Within PET-OMat-S (machine-learned potential), AlGaMn6 in Cmmm is found to have a cell volume per atom of 12.4 Å³/atom.

Within DFT (LDA), Cu2AgCo in P4/mmm (at a pressure of 7.5 GPa) is found to have a magnetization M of 0.36 Bohr magnetons per atom.

Within DFT (r2SCAN), GaAlCO in R3m (at a pressure of 5 GPa) (remark: without LO-TO splitting) is found to have an ω_max(Γ) of 741 cm⁻¹.

Within hybrid DFT (HSE06), MgZn3Se4 in P3m1 (on the lattice of MgZn3S4) is found to have a calculated electronic band gap of 3.32 eV.

TiSiO4 in F-43m was studied in SCAN (remark: doubtful: it includes the strain energy of another functional's geometry), where its E_f equals -3.16 eV atom⁻¹.

Within DFT-PBE, cubic GaP ((001) plane strained biaxially by +2.4%) is found to have a density of 3.905 g/cm3, a mean distance to the closest neighbouring atom of 2.406 angstrom, a d_min(P–first shell) of 2.406 angstrom, a distance from P to its farthest first-shell neighbor of 2.406 angstrom and a lattice strain Δd/d_0 of the (001) planes of -2.022 %. When unstrained GaP (F-43m) is measured, the density is 4.13 g/cm³ (theoretical density).

monoclinic MnSb2S4 in C2/m was studied in HSEsol, where its magnetization M equals 0.71 Bohr magnetons per atom.

AlCuO2 in P4mm was studied in MACE-MPA-0 (machine-learned potential) (remark: without LO-TO splitting), where its ω_max(Γ) equals 718 cm⁻¹. Experimentally, AlCuO2 (rhombohedral delafossite, R-3m) has a highest zone-centre phonon of 767.2 cm⁻¹ (Raman spectroscopy).

Mn2NCl in P3m1 (spins alternating (11-20) planes) was studied in DFT-PBEsol, where its DOS within ~0.2 eV of E_F equals 0.384 states/eV per atom, its maximum local spin moment equals 2.802 Bohr magnetons and its energy relative to the FM-initialized state equals -7.15 meV per Mn atom.

Within DFT (LDA), Al11W2Ti3 in P4mm (uniaxially strained by -2.4% along [110]) is found to have a DOS within ~0.4 eV of E_F of 0.399 states/eV per atom.

Ge3C in P-4m2 (uniaxially strained by -2% along [100]) was studied in GFN1-xTB (tight binding), where its cell volume per atom equals 18.1 Å³/atom.

Within rigid-ion Morse (force field), Ti3Sr2BaO9 in P-3m1 ((0001) plane strained biaxially by +0.5%) is found to have an E_strain of 0.750 meV/atom and an average in-plane stress (σ_xx + σ_yy)/2 (tensile > 0) of 1.892 GPa.

Within DFT-PBE, FePt in Pm-3m (remark: not the ground state) is found to have a cell volume per atom of 14.3 Å³/atom. In experiments on FePt (P4/mmm), the volume is 13.80 Å³/atom (diffraction).

Within LAK, rutile WO2 in P4_2/mnm is found to have a DOS within ~0.2 eV of E_F of 0.258 states/eV per atom.

Within rev-vdW-DF2, Bi2CoAlO6 in Pmm2 (-0.8% biaxial strain in the (001) plane) (remark: not the ground state) is found to have a maximum local spin moment of 2.817 Bohr magnetons, an E_strain of 1.403 meV/atom and an average in-plane stress (σ_xx + σ_yy)/2 (tensile > 0) of -2.075 GPa.

Cs5RbBr6 in P-3m1 was studied in DFT-PBEsol (remark: without LO-TO splitting), where its ω_max(Γ) equals 107 cm⁻¹.

AlB3N2As2 in P3m1 was studied in r²SCAN+rVV10, where its E_f equals 0.16 eV atom⁻¹.

Within DFT-PBE, Nb3Rh in Pm-3n (+1.5% uniaxial strain along [110]) is found to have a DOS within ~0.2 eV of E_F of 0.770 states/eV per atom, an E_strain of 2.144 meV/atom and a longitudinal stress in uniaxial tension (+) or compression (−) of 2.936 GPa.

L12 Ir3Nb was studied in vdW-DF-cx, where its DOS within ~0.2 eV of E_F equals 0.396 states/eV per atom, its average Fermi velocity equals 6.129 10⁵ m/s, its Hill-averaged shear modulus G_H equals 222.3 GPa, its modulus of elasticity (Hill average) equals 550.8 GPa, its second-order elastic constant C11 equals 567.7 GPa and its second-order elastic constant C12 equals 243.2 GPa.

AlSc5N6 in C2/m was studied in PET-OMAD-S+D3(BJ) (machine-learned potential), where its cell volume per atom equals 10.4 Å³/atom.

Mn2YBaO5 in P4/mmm was studied in RPBE (remark: not the ground state; doubtful: it includes the strain energy of another functional's geometry), where its E_f equals -2.16 eV atom⁻¹.

Within vdW-DF2, SiO2 in P6_222 (uniaxially strained by +0.5% along [0001]) is found to have an E_strain of 0.095 meV/atom and a longitudinal stress in uniaxial tension (+) or compression (−) of 0.441 GPa.

Within HSE06@PBE, a nanosheet of BiCl3 (in-plane strain: +2.4%, biaxial) is found to have a calculated electronic band gap of 4.17 eV.

Within PBE+D3(BJ), TaScCl8 in P2 (shear strain of +4.5% between the [010] and [100] directions) is found to have a mean distance to the closest neighbouring atom of 2.341 angstrom, a d_min(Ta–first shell) of 2.258 angstrom and a distance from Ta to its farthest first-shell neighbor of 2.504 angstrom.

Within rev-vdW-DF2, SnMgSTe in R3m (-0.5% biaxial strain in the (0001) plane) is found to have a cell volume per atom of 25.4 Å³/atom.

CsCl-type AlIr (at a pressure of 2 GPa) was studied in vdW-DF-C09 (remark: doubtful), where its DOS within ~0.2 eV of E_F equals 0.276 states/eV per atom.

AlScGa4N6 in Cm (uniaxially strained by -3.6% along [001]) was studied in r²SCAN+D3(BJ)-ATM, where its hole effective mass (harmonic mean over directions) equals 0.834 m_0, its E_strain equals 10.89 meV/atom and its longitudinal stress in uniaxial tension (+) or compression (−) equals -8.058 GPa.

Hg2CdTe3 in C2 was studied in PBE+D3(BJ) (remark: doubtful), where its CBM effective mass equals 0.34 m_0.

WMoAl10 in P312 (-1% biaxial strain in the (10-10) plane) was studied in DFT-PBE, where its lattice constant c equals 8.796 angstrom, its density equals 4.988 g/cm3, its mean distance to the closest neighbouring atom equals 2.733 angstrom, its d_min(Mo–first shell) equals 2.728 angstrom, its distance from Mo to its farthest first-shell neighbor equals 2.856 angstrom and its lattice strain Δd/d_0 of the (10-10) planes equals 0.567 %.

Within DFT-PBE, NaCl-type InP is found to have a density of 5.710 g/cm3, a mean distance to the closest neighbouring atom of 2.768 angstrom, a length of lattice vector a of 5.535 angstrom and a shortest In–X distance (X any atom) of 2.768 angstrom. In experiments on InP (zincblende, F-43m), the density is 4.78 g/cm³.

Within DFT-PBEsol, LuSi2TaO8 in I-4m2 is found to have a density of 6.924 g/cm3, a mean distance to the closest neighbouring atom of 1.715 angstrom, a length of lattice vector a of 6.613 angstrom, a lattice constant c of 5.923 angstrom and an avg. NN distance at the Lu site (8 neighbors) of 2.250 angstrom.

Mg6ZnO7 in R-3m (-1% uniaxial strain along [11-20]) was studied in DFT (r2SCAN), where its lattice constant c equals 51.14 angstrom, its density equals 4.123 g/cm3, its mean distance to the closest neighbouring atom equals 2.093 angstrom, its d_min(Zn–first shell) equals 2.121 angstrom, its distance from Zn to its farthest first-shell neighbor equals 2.144 angstrom and its mean transverse normal strain equals 0.199 %.